Simulation summary

| compound | space group | system | method | remark | result | measured |
|---|---|---|---|---|---|---|
| tetragonal PdMg<sub>2</sub>O<sub>4</sub> | P4<sub>1</sub>22 | - | the study of doping limits (r2SCAN, against HSE06's band edges) | - | lowest Fermi level attainable by p-type doping, referenced to the VBM 1.26 eV; CBM energy minus n-type Fermi-level pinning energy 0.40 eV; minimum of the electron and hole doping limits 0.40 eV | - |
| orthorhombic Zr<sub>2</sub>Sc<sub>2</sub>GeSi<sub>2</sub>Se | Cmcm | - | r2SCAN | - | heat of formation -1.2 eV/atom | - |
| tetragonal ThY<sub>2</sub>SiON<sub>4</sub> | I4/mcm | (111) surface plane | r2SCAN | - | surface energy γ 1.7 J m-2 | - |
| monoclinic ZnGeO<sub>3</sub> | C2/c | - | r2SCAN | - | heat of formation -1.8 eV/atom | - |
| monoclinic Pd<sub>4</sub>LaBaGeSi<sub>3</sub> | P2<sub>1</sub>/m | - | PBEsol | - | shear modulus 37 GPa; Young's modulus E 98 GPa | - |
| TiTcSi | P-62m | (10-10) surface | r2SCAN | - | vacuum work function 4.3 eV | - |
| monoclinic WSr<sub>4</sub>O<sub>7</sub> | P2<sub>1</sub> | (001) surface plane | r2SCAN | on (001), next to O and Sr | r2SCAN final-state (FS) energy of H<sub>2</sub> split into neighbouring adsorbates -0.88 eV | - |
| rhombohedral Be<sub>3</sub>Nb | R-3m | (11-26) surface plane | r2SCAN+rVV10 | - | vacuum work function 4.4 eV | - |
| tetragonal Pt<sub>8</sub>Pd<sub>7</sub>Y<sub>4</sub> | P4/m | - | r2SCAN | - | heat of formation -0.8 eV/atom | - |
| tetragonal SnCo<sub>2</sub>Nb<sub>2</sub> | P4/mbm | - | r2SCAN | - | density 9.09 g/cm³; signed distance to the hull of all other phases (positive above) 145 meV per atom; atomization energy per atom 5.20 eV/atom; DOS at the Fermi level 0.46 per eV per atom | - |
| Sr3Ga2SnGe3O14 | P321 | - | r2SCAN | - | donor level depth E<sub>C</sub> − E<sub>D</sub> (hydrogenic model) 62.6 meV; effective donor Bohr radius a<sub>D</sub> 10.6 Å; static dielectric constant for point-charge screening 11.1 | - |
| orthorhombic Ni<sub>3</sub>Sc | Pmc2<sub>1</sub> | (010) surface plane | r2SCAN | - | surface energy γ 2.0 J m-2 | - |
| cubic InIrSb | F-43m | - | r2SCAN | - | compression modulus 127 GPa | - |
| alpha-GeS | - | - | HSE06+D3 | - | calculated lowest direct bandgap 1.78 eV; calculated E<sub>g</sub>^SOC 1.77 eV; density 4.10 g/cm³; signed distance to the hull of all other phases (positive above) -15 meV per atom | smallest direct gap 1.6 eV (single crystal, room-temperature absorption), band gap 1.59 eV (single crystal, room-temperature absorption), density 4.24 g/cm³ (orthorhombic) |
| hexagonal Ni<sub>3</sub>MgB<sub>2</sub> | P6<sub>2</sub>22 | (10-10) surface plane | RPBE | - | ΔE_C (RPBE) 1.81 eV | - |
| MgNi2Ge2 | P-3m1 | - | HSE06 | - | average volume per atom 14 Å^3/atom | - |
| monoclinic BeAg2SiO4 | Pc, #7 | - | r2SCAN | - | magnetic moment per atom 0.0 μB per atom | - |
| orthorhombic Sr<sub>2</sub>TeSe<sub>5</sub> | Cmm2 | - | HSE06 | - | calculated E<sub>gap</sub> 1.8 eV | - |
| orthorhombic In<sub>2</sub>PtCa | Cmcm | (170) surface plane | r2SCAN | - | vacuum work function 3.4 eV | - |
| ZnW2O6 | Pmn21 | - | r2SCAN+U | - | density 8.41 g/cm³; signed distance to the hull of all other phases (positive above) 115 meV per atom | - |
| monoclinic WZrSrBaO<sub>4</sub>N<sub>2</sub> | Cc | - | r2SCAN+rVV10 | - | shear modulus 56 GPa; Young's modulus E 148 GPa | - |
| monoclinic B<sub>7</sub>AsO<sub>12</sub> | P2<sub>1</sub>/c | - | r2SCAN | - | average volume per atom 13 Å^3/atom | - |
| tetragonal PtSi | I4/mcm | He at an interstitial site (He<sub>i</sub>) | r2SCAN | - | binding energy (BE) of one additional He atom -0.16 eV; partial atomic volume of a single added He atom 0.9 Å3; total magnetic moment of the cell with one extra He atom relative to the pristine cell 0.00 μ_B | - |
| orthorhombic Rh<sub>3</sub>RuCsGeAs<sub>2</sub> | Cmmm | - | r2SCAN | - | surface energy of the most stable facet and termination 0.31 J m-2 | - |